Formula	Symmetry	Case	Method	Remark	Result	experiment
Au3InSbBi(010)	P2_1/m, monoclinic	film 4.1 angstroms in thickness	r2SCAN	-	average DOS within approximately ±0.2 eV of the Fermi level 0.374 states/eV per atom	-
AlNbCN	P3m1	O substituting for C, 1 in 9	HSE06	-	average DOS within approximately ±0.4 eV of the Fermi level 0.297 states/eV per atom	-
HgTl2Br4(001)	C2/m, monoclinic	film 7.4 angstroms in thickness	BEEF-vdW	-	CBM depth below vacuum 3.52 eV	-
Sn2Ga3FeSc3	P-62m, hexagonal	neutral Ga-on-Sc antisite, 27-atom supercell, referenced to the pure elements	r2SCAN	-	formation energy 2.39 eV	-
SnPb2MgS4	P-1, triclinic	Zn on the Mg site, substitution level 1/4	r2SCAN	doubtful: the result may have an error that comes from the set-up or the analysis	⟨d_NN⟩ (dopant site, 6-fold coordination) 2.785 Å	-
Rh5VMg2B2	P4/mbm, tetragonal	-	AM05	-	average DOS within approximately ±0.4 eV of the Fermi level 0.414 states/eV per atom; spin polarization around the Fermi energy 15.18 %; largest local magnetic moment (spin contribution) 0.431 μ_B	-
In2Ni(010)	Fddd, orthorhombic	film 4.7 angstroms in thickness	HSE06	-	calculated energy gap 0.00 eV	-
PtCoSe4	P2/m, monoclinic	ultrathin sheet, 2L	optPBE-vdW	-	energy of cleavage 0.63 J m-2	-
Au5Ag2Cu	C2/m	neutral Cu vacancy, 32-atom cell	vdW-DF	-	average DOS within approximately ±0.4 eV of the Fermi level 0.271 states/eV per atom	-
Zn3Zr(0001)	P6_3/mmc, hexagonal	film 6.5 angstroms in thickness	r2SCAN	-	surface energy σ 1.59 J m-2	-
TaLaBa2O6	R-3, rhombohedral	Cs on the Ba site, doped with 25% cesium	r2SCAN	-	M_tot per cell 1 μ_B; largest local magnetic moment (spin contribution) 0.141 μ_B	-
HgPdLa	P31m, trigonal	Zn on the Pd site (next to 6 Hg and 3 La), substitution level 1/9	PBEsol	-	average DOS within approximately ±0.4 eV of the Fermi level 0.664 states/eV per atom	-
SnScO2(11-20)	R-3m, rhombohedral	film 8.0 angstroms in thickness	r2SCAN	doubtful	work function φ 3.43 eV	-
Ga3ZnY2	P3m1, trigonal	-	PET-MAD-S 1.6 (machine-learned potential)	-	second-order elastic constant C44 65.37 GPa; Poisson's ratio ν_H in the Hill approximation 0.229; polycrystalline longitudinal elastic wave velocity v_l 4.620 km/s; transverse sound velocity v_t of the polycrystalline aggregate 2.740 km/s; elastic Debye temperature θ_D 331.8 K	-
GaCoCr4S8	F-43m, cubic	Bi on the S site (next to 1 Co and 3 Cr), substitution level 1/32	PBEsol+DMFT	doubtful: the cells may be in different spin or electronic states, so their differences needn't come from the stated change	largest paramagnetic-state d-shell local moment at long times 3.322 μ_B; maximum instantaneous local moment of a d shell 3.525 μ_B	-
RuRh3	P63/mmc	(0001) surface, 8.6 Å film	LDA	-	work function φ 5.57 eV	-
Ga4N2AsSb	P-4m2, tetragonal	neutral Ga-on-As antisite, 32 atoms per supercell	r2SCAN	doubtful	average DOS within approximately ±0.4 eV of the Fermi level 0.215 states/eV per atom	-
Co3Ru3Ge2Si4	Amm2, orthorhombic	-	r2SCAN	-	average DOS within approximately ±0.4 eV of the Fermi level 0.298 states/eV per atom; spin polarization around the Fermi energy 43.60 %; largest local magnetic moment (spin contribution) 1.075 μ_B	-
T′-La-438	-	P on the Ni site (site 2 of 2), substitution level 1/6	r2SCAN	-	average DOS within approximately ±0.4 eV of the Fermi level 0.142 states/eV per atom; spin polarization around the Fermi energy 0.81 %; M_tot per cell 4.893 μ_B; largest local magnetic moment (spin contribution) 1.105 μ_B	-
C-type lutetium disilicate	-	Rh on the Si site, doped with 16.7% rhodium	HSE06	-	calculated widest band gap in the vicinity of the Fermi level 2.588 eV; calculated energy of the lowest unoccupied state relative to the highest occupied state 2.588 eV; M_tot per cell 1 μ_B; largest local magnetic moment (spin contribution) 0.519 μ_B	undoped Lu2Si2O7 (C2/m): optical gap 7.15 eV (10 K, exciton peak in synchrotron VUV luminescence excitation)
Zn2CdSe3	P2_1/m, monoclinic	ultrathin sheet, 2L	rVV10	-	calculated E_g (direct) 1.498 eV	-
YAsS(010)	Pnma, orthorhombic	film 3.8 angstroms in thickness	SCAN+rVV10	-	CBM depth below vacuum 4.84 eV	-
Zn2Al7	P-31m	(10-10) surface, 4.2 Å film	HISS	-	work function φ 4.38 eV	-
TaPd14Cu	P4/mmm	Fe substituting for Pd (site 3 of 5), 1 in 28	r2SCAN+rVV10	-	spin polarization around the Fermi energy -7.71 %; M_tot per cell 5.065 μ_B; largest local magnetic moment (spin contribution) 3.641 μ_B	-
Al3GaBAs5(11-20)	R3m, rhombohedral	film 7.8 angstroms in thickness	HSE06	-	CBM depth below vacuum 4.05 eV	-
Al12Ru(001)	Im-3, cubic	film 7.5 angstroms in thickness	r2SCAN+rVV10	-	surface energy σ 1.32 J m-2	-
chalcopyrite ZGP	I-42d, tetragonal	-	r2SCAN	-	Voigt–Reuss–Hill shear modulus 55.36 GPa; Young's modulus (Voigt–Reuss–Hill average) 136.3 GPa; second-order elastic constant C11 135.6 GPa; second-order elastic constant C12 57.43 GPa; second-order elastic constant C13 59.51 GPa; second-order elastic constant C33 135.5 GPa	-
RhRu6	C2/m	-	LDA	-	average DOS within approximately ±0.4 eV of the Fermi level 1.070 states/eV per atom	-
Tl2O2ClBr	Pmm2, orthorhombic	ultrathin sheet, 2L	r2SCAN+D3(BJ)	-	energy of cleavage 0.23 J m-2	-
Co2Ir2Ru(0001)	R-3m, rhombohedral	film 10.5 angstroms in thickness	BEEF-vdW	-	average DOS within approximately ±0.2 eV of the Fermi level 1.535 states/eV per atom; spin polarization around the Fermi energy -16.61 %; largest local magnetic moment (spin contribution) 1.657 μ_B	-
PbSnPd6Mg4	C2/m, monoclinic	-	rev-vdW-DF2	-	calculated energy gap 0.00 eV	-
BaPd2GaSb	P4/nmm	(100) surface, 6.9 Å film	v2-sregTM	-	average DOS within approximately ±0.2 eV of the Fermi level 0.847 states/eV per atom	-